First-principles data

When intermetallic CoPt$_2$Ni in P3m1, #156 (biaxially strained by -3% in the (0001) plane) is calculated with DFT (PBEsol), the out-of-plane strain normal to (0001) is 2.508 %.
When LaTiO$_2$Te in P4/mmm, #123 is calculated with DFT (PBE) (remark: doubtful), the total magnetic moment per atom is 0.03 Bohr magnetons per atom.
When ZrSi$_2$C$_3$ in P6$_3$mc, #186 is calculated with DFT (PBE) (remark: without LO-TO splitting), the highest-frequency Γ mode without LO–TO splitting is 844 cm⁻¹.
We ran DFT-LDA on scandium aluminum oxide (ScAl$_3$O$_6$) in R3, #146 (remark: doubtful: it includes the strain energy of another functional's geometry) and found that its formation energy from the elements is -3.51 eV atom⁻¹.
When AlBP$_2$ in Amm2, #38 is calculated with rVV10, the formation energy from the elements is 0.08 eV atom⁻¹.
When calcium titanium ruthenium oxide (Ca$_2$TiRuO$_6$) in I4/m, #87 is calculated with SevenNet-0 (machine-learned potential), the mean atomic volume is 11.7 Å^3/atom.
When copper lead oxide (Cu$_2$PbO$_2$) in C2/c, #15 (biaxially strained by -0.75% in the (001) plane) is calculated with DFT (PBE), the mean atomic volume is 15.6 Å^3/atom. When unstrained Cu2PbO2 (C2/c) is measured, the volume is 15.08 Å³/atom (diffraction).
We ran DFT-LDA on Mg2HfTiO6 in Fm-3m and found that its formation energy from the elements is -2.89 eV atom⁻¹.
We ran DFT (PBE) on CsCl-type TiCu (same cell size and shape as TiRu) and found that its total magnetic moment per atom is 0.45 Bohr magnetons per atom.
We ran revTPSS on WMoGeSi$_3$ in P4mm, #99 and found that its mean density of states in a window of roughly ±0.2 eV centred on E$_F$ is 0.107 states/eV per atom.
We ran r2SCAN meta-GGA on potassium lithium tantalum oxide (KLiTa$_2$O$_6$) in R3, #146 (biaxially strained by -1.5% in the (0001) plane) and found that its mean atomic volume is 12.1 Å^3/atom.
We ran AM05 on 3R-YCuO$_2$ (at p = 1.5 GPa) and found that its mean atomic volume is 15.0 Å^3/atom.
When barium zirconium lead oxide (Ba$_2$ZrPbO$_6$) in P4/mmm, #123 (+3% biaxial strain in (001), no Poisson relaxation) is calculated with DFT (PBEsol), the theoretical band gap E$_g$ is 0.00 eV.
We ran PET-OMat-S (machine-learned potential) on Al$_6$PAs$_3$Sb$_2$ in P3m1, #156 and found that its bulk modulus B is 60 GPa.
We ran HSE06@PBE on a sheet of W2Se3S (+2% uniaxial strain along a shortest lattice vector) and found that its theoretical band gap E$_g$ is 1.97 eV.
We ran DFT (PBEsol) on titanium niobium germanide (Ti$_5$Nb$_5$Ge$_6$) in Amm2, #38 (uniaxial strain ε = +2.4% along [100]) and found that its mean density of states in a window of roughly ±0.4 eV centred on E$_F$ is 0.749 states/eV per atom, its strain energy E$_s$ is 8.152 meV/atom and its tension-positive uniaxial stress is 6.535 GPa.
We ran PBE+D3(BJ) on Pt2SSe3 in P2/m (-3% uniaxial strain along [010]) and found that its lattice constant a is 6.510 angstrom, its length of lattice vector b is 3.608 angstrom, its cell length c is 9.755 angstrom, its mass density is 9.555 g/cm^3, its average nearest-neighbour interatomic distance is 2.457 angstrom and its minimum first-shell distance around S is 2.408 angstrom.
When magnesium zinc oxide (MgZn$_3$O$_4$) in I$\bar{4}$2m, #121 (biaxially strained by -1.2% in the (001) plane) is calculated with PBE+U, the theoretical min. direct gap is 1.867 eV. Experiment gives Mg0.25Zn0.75O (alloy, wurtzite, P63mc) a band gap of 3.8 eV (film, 300 K, optical absorption).
When ZnSiCl$_6$ in P3, #143 is calculated with DFT (PBE), the configurational energy (R$\bar{3}$ ordering taken as zero) is -7.773 meV/atom.
We ran DFT (PBEsol) on 4H-SiC (biaxially strained by +1.6% in the (0001) plane) and found that its mean atomic volume is 10.6 Å^3/atom. Experiment gives unstrained SiC (24-layer polytype, R3m) a volume of 10.37 Å³/atom (diffraction).
We ran PET-OMat-S (machine-learned potential) on MgZnF4 in P-421m (+3% biaxial strain in the (001) plane, other dimensions held) and found that its strain energy E$_s$ is 11.85 meV/atom and its avg. in-plane stress (+ = tension) is 4.876 GPa.
We ran DFT (PBEsol) on intermetallic Mg$_3$Pb in P6$_3$/mmc, #194 (same cell size and shape as Mg$_3$Ge) and found that its theoretical band gap E$_g$ is 0.00 eV.
We ran GFN1-xTB (tight binding) on Ge$_3$Sn in P$\bar{4}$m2, #115 (uniaxial strain ε = +2.4% along [110]) and found that its strain energy E$_s$ is 2.928 meV/atom and its tension-positive uniaxial stress is 1.520 GPa.
When lutetium aluminum oxide (LuAlO$_3$) in R32, #155 is calculated with optB88-vdW, the theoretical min. direct gap is 4.148 eV.
When strontium ruthenium oxide (SrRuO$_3$) in I4/mcm, #140 (biaxially strained by +1.5% in the (110) plane) is calculated with DFT (PBEsol), the mean density of states in a window of roughly ±0.2 eV centred on E$_F$ is 0.526 states/eV per atom, the degree of spin polarisation around E$_F$ is -18.80 %, the maximum local spin moment is 1.154 μ_B, the strain energy E$_s$ is 5.577 meV/atom and the avg. in-plane stress (+ = tension) is 5.167 GPa. When SrRuO3 (Pnma) is measured, the ordered moment is 1.4 μB (for Ru, at a low temperature, by neutron diffraction, on a powder).
When NaAu2Ag2P4 in P-3m1 (on the lattice of NaAu2Cu2P4) is calculated with DFT-LDA, the average nearest-neighbour interatomic distance is 2.339 angstrom and the mean distance between the silver site and the 4 closest atoms is 2.427 angstrom.
When klockmannite CuSe (at p = 6 GPa) is calculated with PET-OMAD-S (machine-learned potential), the mean atomic volume is 18.1 Å^3/atom. Experimentally, CuSe (P63/mmc) at ambient pressure has a volume of 19.31 Å³/atom (diffraction).
We ran MACE-MPA-0 (machine-learned potential) on intermetallic Ni$_3$Pd in C2/m, #12 and found that its mean atomic volume is 12.1 Å^3/atom.
When sodium lithium niobium oxide (NaLiNb$_2$O$_6$) in R3, #146 (at p = 12 GPa) is calculated with DFT (PBE), the average electron effective mass is 1.88 m_e.
We ran DFT (PBE) on 3R-WS$_2$ and found that its theoretical min. direct gap is 1.915 eV. Experiment gives it a smallest direct gap of 2.06 eV (3R, 77 K, A exciton transition energy, exciton binding not added).
When CsKMnF4 in I4mm is calculated with CHGNet 0.3.0+D3(BJ) (machine-learned potential), the isotropic shear modulus μ (Hill approximation) is 13.97 GPa, the Young's modulus E in the Hill approximation is 37.29 GPa, the single-crystal elastic constant C11 is 70.68 GPa, the single-crystal elastic constant C12 is 23.50 GPa, the single-crystal elastic constant C13 is 22.30 GPa and the single-crystal elastic constant C33 is 60.82 GPa.
When Si-III (at p = 1.5 GPa) is calculated with PET-MAD-S 1.6 (machine-learned potential) (remark: without LO-TO splitting), the highest-frequency Γ mode without LO–TO splitting is 466 cm⁻¹. Measurements on Si (diamond cubic, Fd-3m) at ambient pressure find a highest zone-centre phonon of 520 cm⁻¹ (single crystal, micro-Raman).